r2SCAN predicts that cubic MnIn6Si2O9 (#225) has a largest on-site spin moment of 3.430 μ_B.
PBE predicts that monoclinic PtPdGeSi (#6) (ε_biax = +1% in the (001) plane) has a density of electronic states g(E) within roughly 0.2 eV on either side of the Fermi level of 0.258 states/eV per atom, an energy relative to the unstrained structure of 1.899 meV atom⁻¹ and a direction-averaged in-plane stress σip (positive for tension) of 1.897 GPa.
Measurements on Al0.5Ga1.5O3 (alloy, monoclinic beta, C2/m) find a band gap of 5.15 eV (film, XPS energy loss onset). HSE06@PBE predicts that monoclinic AlGa3O6 (#8) ([010] axis strained uniaxially by +1.6%) has a theoretical lowest direct bandgap of 4.118 eV.
PBEsol gives tetragonal RuTiSr2O6 (#87) (ε_biax = +0.8% in the (001) plane) a unit cell dimension a of 5.546 Å, a c-axis lattice parameter of 7.750 Å, a density ρ of 5.854 g/cc and a nearest-neighbor distance averaged over all atoms of 2.104 Å.